DFT results

When Al1 La2 Si2 [Immm] is calculated with PET-MAD-S 1.6 (machine-learned potential), the lowest optical phonon at the zone centre (negative if imaginary) is 96.52 cm⁻¹.

We ran rMS-RPBEl on Al4 C2 Mn1 Re3 Y2 [Fmmm] and found that its magnetic moment is 0.12 μB/atom.

We ran PBEsol on Cu2GaBS4 [I-4] (+4.5% uniaxial strain along [100]) and found that its volume is 16.1 Å³/atom.

When Cu3 Ga1 S4 [I-42m] is calculated with r2SCAN+D3(BJ)-ATM+SOC, the density of states within about 0.2 eV of the Fermi level is 0.646 states/eV per atom.

When La2YTi [Pmmm] is calculated with PBEsol, the transverse speed of sound in a polycrystal is 1.863 km/s and the elastic Debye temperature is 202.8 K.

We ran HSE06 on Ag4 Au1 Sn1 [C2] (-3.6% axial strain in the [001] direction) and found that its lowest optical phonon at the zone centre (negative if imaginary) is 53.43 cm⁻¹.

We ran HSE06 on LaIrGa3 [I4mm] and found that its bulk modulus is 92 GPa.

We ran MACE-MPA-0 (machine-learned potential) on K1 La1 O6 Sn2 [Imm2] and found that its lowest optical phonon at the zone centre (negative if imaginary) is -86.92 cm⁻¹.

We ran PBEsol on Cu1 Pd1 Sr2 [R3m] and found that its density is 4.614 g/cm³, its mean distance to the nearest neighbour is 2.830 Å, its lattice constant a is 4.340 Å, its lattice constant c is 22.85 Å and its mean distance from the Pd site to its 3 nearest neighbours is 2.506 Å.

We ran r²SCAN on InGa6P7 [R3m] (+2% biaxial strain in the (0001) plane) (remark: without LO-TO splitting) and found that its highest zone-center phonon is 385 cm-1.

We ran rVV10 on Al2 Cd1 O6 Sn1 [P-3m1] and found that its volume is 12.0 Å³/atom.

When AuYO2 [P63/mmc] is calculated with HSE06, the calculated band gap is 1.04 eV.

When Mg1 Se4 Zn3 [R3m] is calculated with HSE06, the calculated smallest direct gap is 2.500 eV.

We ran WC on Ge1 Ir1 Mn2 [P4/mmm] (remark: doubtful: the result may owe much to the strain of another method's geometry) and found that its magnetic moment is 1.37 μB/atom.

When lithium hafnium chloride [R-3] is calculated with LDA, the bulk modulus is 22 GPa.

We ran LDA on sodium tetraiodoindate [I-4] (remark: doubtful: it relaxed to a cell whose proportions differ from the given one's by over 8%) and found that its calculated band gap is 2.29 eV.

When Cs1 Ir1 Te2 [R-3m] (+0.75% axial strain in the [0001] direction) is calculated with PBEsol, the lowest optical phonon at the zone centre (negative if imaginary) is 50.79 cm⁻¹.

When Mg2 O8 P2 Sr1 [R-3] is calculated with r²SCAN, the volume is 11.2 Å³/atom.

When Y2O2Te [P-3m1] is calculated with PBEsol, the formation energy is -2.96 eV/atom.

When orthorhombic perovskite strontium zirconium oxide [Pnma] ((001) biaxial strain, ε = +1%) is calculated with evGW0@r2SCAN, the calculated band gap is 5.59 eV.

We ran HSE06 on AuGaSn [F-43m] (remark: doubtful: it includes the strain energy of another functional's geometry) and found that its formation energy is -0.13 eV/atom.

When Cu3 O4 U1 [I4/mmm] is calculated with MACE-MPA-0 (machine-learned potential) (remark: doubtful: it relaxed to a cell whose proportions differ from the given one's by over 8%), the formation energy is -1.48 eV/atom.

We ran PBEsol on InP [I4/m] and found that its volume is 21.2 Å³/atom. Experimentally, InP (F-43m) has a volume of 25.03 Å³/atom (diffraction).

We ran MACE-MPA-0 (machine-learned potential) on Ag2 As1 Ni3 [R-3m] (remark: without LO-TO splitting) and found that its highest zone-center phonon is 284 cm-1.